First-principles data

We ran HSE06 on Na3Sn2ClF6 (space group R-3c) (on the r2SCAN structure) and found that its theoretical band gap is 4.23 eV. Measurements on it find a band gap of 3.88 eV (UV-vis-NIR diffuse reflectance).

We ran QSGW on rock-salt rubidium bromide (space group Fm-3m) (on the r2SCAN+rVV10 structure) and found that its theoretical band gap is 8.55 eV. When RbBr (Fm-3m) is measured, the band gap is 7.4 eV (rocksalt).

When monoclinic hafnium oxide is calculated with r²SCAN0, the theoretical band gap is 6.87 eV. Measurements on it find a band gap of 5.9 eV.

We ran evGW0 on pyrochlore Sn2Ta2O7 (on the r2SCAN structure) and found that its theoretical band gap is 2.81 eV.